Calculated properties

formula & symmetry & case & lab value & method & remark & result \\
\hline
potassium iron nickel phosphide KFeNiP$_2$ & P4/nmm, #129 & - & - & r²SCAN & - & max. atomic moment 2.45 μ_B; magnetization 0.00 T; magnitude of the spin polarisation P at the Fermi energy 0.0 %; energy by which FM order is favored over the best competing order -212 meV per magnetic atom \\
CaNiSb & Pnma & - & - & PBE & - & formation enthalpy -0.67 eV per atom \\
calcium palladium bromide Ca$_3$PdBr$_4$ & P$\bar{3}$m1, #164 & - & - & r2SCAN+rVV10 & the crystal is unstable & energy required to release solid Br 2.47 eV per Br atom \\
Zr$_2$NiGa$_3$ intermetallic & P6$_3$/mmc, #194 & - & - & r²SCAN & - & max. atomic moment 0.49 μ_B; magnetization 0.21 T; magnitude of the spin polarisation P at the Fermi energy 42 %; energy by which FM order is favored over the best competing order 20 meV per magnetic atom \\
lithium strontium arsenide LiSrAs & P4/nmm, #129 & - & LiSrAs (Pnma): volume 23.13 Å³/atom (295 K, diffraction) & r²SCAN & - & cell volume per atom 23.3 Å3/atom \\
iron titanium iodide FeTiI$_4$ & P$\bar{3}$m1, #164 & - & - & r2SCAN+U+rVV10 & - & magnetic moment per atom 0.00 μB/atom \\
Zr & Pm$\bar{3}$n, #223 & - & - & PBE & - & formation enthalpy 0.14 eV per atom \\
cesium beryllium arsenide CsBeAs & P6$_3$/mmc, #194 & - & - & r²SCAN & - & theoretical band gap 0.67 eV \\
Ta4OsSiB2 & I4/mcm & - & - & PBE & - & theoretical band gap 0.00 eV \\
barium gold silicide BaAu$_2$Si$_2$ & I4/mmm, #139 & - & - & r²SCAN & - & magnetic moment per atom 0.00 μB/atom \\
thallium aluminum telluride TlAlTe$_2$ & I4/mcm, #140 & - & - & HSE06 & - & theoretical direct band gap 1.10 eV \\
calcium magnesium arsenide CaMg$_2$As$_2$ & P$\bar{3}$m1, #164 & - & density 3.4 g/cm³ (Al2CaSi2 type, X-ray density) & r2SCAN+rVV10 & - & crystal density 3.43 g/cc; ΔE vs. competing phases -112 meV/atom; cohesive energy 3.53 eV per atom \\
barium copper sulfide Ba$_2$Cu$_9$S$_8$ & Immm, #71 & NM calculation & - & r²SCAN & - & cell volume per atom 17.9 Å3/atom \\
KNb(CN)$_4$ & P422, #89 & - & - & PBEsol & - & max. atomic moment 0.65 μ_B; magnetization 0.00 T; energy by which FM order is favored over the best competing order -47 meV per magnetic atom \\
nickel manganese oxide Ni$_3$Mn$_4$O$_8$ & R$\bar{3}$m, #166 & - & - & r2SCAN+U & - & max. atomic moment 4.21 μ_B; magnetization 0.45 T; energy by which FM order is favored over the best competing order -83 meV per magnetic atom \\
NbFe$_6$Ge$_4$Si$_2$ & P6/mmm, #191 & - & - & PBE & - & max. atomic moment 1.53 μ_B; magnetization 0.00 T; magnitude of the spin polarisation P at the Fermi energy 0.0 %; energy by which FM order is favored over the best competing order -27 meV per magnetic atom \\
ZrPt$_2$Cu intermetallic & Pmmn, #59 & - & - & r²SCAN & - & theoretical band gap 0.00 eV \\
magnesium nickel boride Mg$_2$Ni$_{20}$B$_7$ & Fm$\bar{3}$m, #225 & - & - & PBEsol & - & crystal density 7.76 g/cc; Fermi-level density of states 0.28 per eV per atom \\
WTc2O6 & P42/mnm & - & - & r²SCAN & - & cell volume per atom 10.9 Å3/atom \\
Cs$_5$Nb$_2$S$_4$Cl$_9$ & Immm, #71 & - & - & r2SCAN+rVV10 & - & formation enthalpy -1.84 eV per atom \\
manganese oxide MnO & R$\bar{3}$m, #166 & transition: Néel & MnO (rock-salt, Fm-3m): Néel temperature 116 K (neutron diffraction) & r2SCAN+U fit to orders, Monte Carlo & - & T_N (fit to magnetic configurations) 152 K \\
TaCl & P63 & no spin & - & r2SCAN+rVV10 & - & cell volume per atom 26.6 Å3/atom \\
cesium calcium chromium fluoride Cs$_2$CaCrF$_6$ & P4/mmm, #123 & - & - & r2SCAN+U & - & theoretical direct band gap 1.84 eV \\
Nb$_2$Fe$_3$Ga intermetallic & P6$_3$/mmc, #194 & - & - & r²SCAN & - & magnetic moment per atom 0.00 μB/atom \\